Computed values

[r²SCAN] Ba2AlNbO6 (Fm-3m, No. 225), (110) surface, another cut (remark: may be polar): surface energy = 3.28 J/m²
[r²SCAN] Cu7Al (Fm-3m, No. 225), Va_Cu (q = 0): change of the net moment by a vacancy = 0.00 μB
[r2SCAN+D4] CuAsO3 (R-3, No. 148): magnetic moment = 0.00 μB per atom
[r2SCAN+U] Fe7O9F3 (R3, No. 146): theoretical least direct gap = 1.85 eV
[r²SCAN] TiP2 (I4/mcm, No. 140): magnetic moment = 0.00 μB per atom
[HSEsol] Ca5Ag12CdTe12 (P-31m, No. 162): theoretical band gap with spin-orbit coupling = 0.52 eV, density = 6.59 g/cm³, energy above competing phases = 16 meV/atom
[G0W0@r2SCAN] cubic BaSnO3 (Pm-3m), start: r²SCAN: least direct gap by G0W0 from r2SCAN = 3.43 eV, excess of the least direct gap over the band gap by G0W0 from r2SCAN = 0.46 eV; vs measured: smallest direct gap = 3.1 eV (cubic perovskite, single crystal, optical transmission)
[r²SCAN] NiCu2Sn3 (P6_3/mcm, No. 193): density = 8.32 g/cm³, energy above competing phases = 9 meV/atom, cohesive energy = 3.75 eV/atom, states at Fermi level = 0.34 per eV per atom
[r2SCAN+rVV10] AgAl5S8 (Pmma, No. 51): magnetic moment = 0.00 μB per atom
[r²SCAN] witherite (BaCO3): density = 4.29 g/cm³, energy above competing phases = -390 meV/atom, cohesive energy = 6.06 eV/atom; vs measured: density = 4.308 g/cm³
[r2SCANh] KBa11Mn23BP24 (Cm, No. 8) (remark: the magnetic order is undecided): magnetic moment = 0.08 μB per atom
[r2SCAN+rVV10] Ge2NbOF7 (Pc, No. 7), (10-1) surface (remark: perhaps lowered by a distortion): surface energy = 0.28 J/m²